Simulation summary

We ran N12 on ordered NbAs<sub>0.125</sub>P<sub>0.875</sub> (space group Cmm2) (at a pressure of 6 GPa) and found that its atomic volume is 14.9 Å3/atom. We ran DFT (PBEsol) on Cd<sub>2</sub>AgGaTe<sub>4</sub> (space group I-42m) and found that its atomic volume is 32.0 Å3/atom. When Ta<sub>2</sub>WN<sub>3</sub> (space group R32) is calculated with PET-OMAD-S (machine-learned potential), the atomic volume is 10.5 Å3/atom. When Mg2Cd4TeSSe4 (space group #12) is calculated with HISS, the atomic volume is 22.5 Å3/atom. We ran DFT (PBEsol) on CdWN2 (space group P63mc) and found that its atomic volume is 11.9 Å3/atom. When CdAlAsSe (space group R3m) is calculated with PET-OMat-S (machine-learned potential), the atomic volume is 26.2 Å3/atom. When TiAuAl (space group P-6m2) is calculated with DFT-LDA, the atomic volume is 15.9 Å3/atom. When NiPdAu<sub>2</sub>Sb<sub>8</sub> (space group I4/mmm) is calculated with DFT (PBEsol), the atomic volume is 24.1 Å3/atom. When Cs2PbCl2At2 (space group I4/mmm) (at 3 GPa) is calculated with DFT (PBEsol), the atomic volume is 38.0 Å3/atom. When HfTaSi (space group P4/nmm) is calculated with HSE06 hybrid DFT, the atomic volume is 17.8 Å3/atom. We ran MACE-MPA-0 (machine-learned potential) on Au<sub>3</sub>Ag<sub>2</sub> (space group C2/m) (at a pressure of 8 GPa) and found that its atomic volume is 16.9 Å3/atom. We ran PBEsol+D3(BJ) on c-BN and found that its atomic volume is 5.8 Å3/atom. Experimentally, it has a volume of 5.91 Å³/atom (diffraction).